Formula & Space group & Case & experimental value & Functional & Remark & Result \\
\hline
InGa$_3$Sb$_4$ & R3m & - & - & DFT-PBEsol & - & shear modulus (VRH average) 26.29 GPa; aggregate Young's modulus Y (VRH) 66.80 GPa; C$_{11}$ 86.06 GPa; C$_{12}$ 30.98 GPa; C$_{13}$ 26.81 GPa; C$_{33}$ 95.24 GPa \\
IBr$_3$ & P$\bar{1}$ & at 3 GPa & - & r²SCAN+D3(BJ) & without LO-TO splitting & highest-frequency Γ mode without LO–TO splitting 233 cm-1 \\
Hf$_4$ZrS$_6$Se$_4$ & P3m1 & - & - & r²SCAN+D3(BJ)-ATM & - & m$_e$* 0.66 mₑ \\
ZnCdAt$_4$ & P222$_1$ & +5.4% shear strain between [010] and [001] & - & HSEsol & - & calculated bandgap energy 2.5 eV \\
SrGaAlS4 & P4/nbm & - & - & DFT (LDA) & - & calculated minimum direct band gap 2.724 eV \\
Ag$_4$SiGeSeS$_5$ & Cm & - & - & DFT (LDA) & doubtful: it includes the strain energy of another functional's geometry & formation enthalpy -0.3 eV per atom \\
Cd$_5$In$_2$S$_8$ & I$\bar{4}$m2 & - & - & PET-OMAD-S (machine-learned potential) & - & incompressibility 44 GPa \\
Ti$_2$InZn & P4/mmm & - & - & WC & - & calculated bandgap energy 0.0 eV \\
SrCaSSe & R3m & - & - & hybrid DFT (HSE06) & - & calculated bandgap energy 3.2 eV \\
Pb2TiNbO6 & P4/mmm & +1% biaxial strain in the (001) plane & - & HISS & - & density of states N(E) averaged over approximately E$_F$ ± 0.2 eV 0.203 states/eV per atom; strain energy per atom 3.042 meV/atom; average of the two in-plane principal stresses (tension taken as positive) 3.878 GPa \\
ZrV & P4/nmm & - & - & rev-vdW-DF2 & - & average volume per atom 18 Å³ per atom \\
TiSi3C4 & P3m1 & - & - & TM & - & m$_e$* 1.11 mₑ \\
RuRh2Ag & P3m1 & - & - & DFT-PBEsol & without LO-TO splitting & highest-frequency Γ mode without LO–TO splitting 260 cm-1 \\
Nb2Ni3Co & R-3m & - & - & DFT-PBEsol & - & formation enthalpy -0.2 eV per atom \\
LaNiRuSi$_2$ & I$\bar{4}$m2 & on the lattice of LaNiRuGe2 & - & MACE-MPA-0 (machine-learned potential) & without LO-TO splitting & highest-frequency Γ mode without LO–TO splitting 305 cm-1 \\
VGeO4 & I-4 & -2% uniaxial strain along [001] & - & PET-OMat-S (machine-learned potential) & - & lowest optical-branch frequency at the BZ center (negative for an imaginary mode) 119.5 cm-1 \\
PbS$_4$Si & No. 82 & - & - & DFT-PBEsol & - & Debye temperature (elastic) 172.9 K \\
CsClF$_2$ & R$\bar{3}$m & - & - & DFT (r2SCAN) & - & average volume per atom 30 Å³ per atom \\
Mg3ZnO4 & Cmmm & -2% biaxial strain in the (001) plane & - & DFT (r2SCAN) & - & distance from O to its farthest first-shell neighbor 2.124 Å; strain component in the direction normal to (001) 1.120 % \\
WTi$_2$C$_2$Si & P6$_3$/mmc & - & - & hybrid DFT (HSE06) & - & incompressibility 230 GPa \\
BaZn$_2$InSn & I$\bar{4}$m2 & on the lattice of BaAu2InSn & - & DFT (r2SCAN) & - & avg. NN distance r$_{NN}$ 2.897 Å; average distance from the Zn site to its 5 nearest neighbors 2.830 Å \\
Hf3Te2SeH3I3 & Cm & - & - & SevenNet-l3i5+D3(BJ) (machine-learned potential) & - & shear modulus (VRH average) 28.37 GPa; aggregate Young's modulus Y (VRH) 74.35 GPa; largest normal-mode wavenumber at the simulation cell's Brillouin-zone center 1550 cm-1; mixing energy relative to HfTeHI and HfSeHI in the R3m structure -3.379 meV/atom; polycrystalline Poisson's ratio ν (Hill average) 0.310 \\
SiGeN$_2$ & Pmn2$_1$ & - & - & DFT (r2SCAN) & doubtful: two programs disagree under PBEsol & m$_e$* 0.42 mₑ \\
RbBrF6 & R-3m & - & RbBrF6 (R-3): highest zone-centre phonon = 564 cm⁻¹ (powder, Raman spectroscopy at room temperature) & DFT (r2SCAN) & without LO-TO splitting & highest-frequency Γ mode without LO–TO splitting 563 cm-1 \\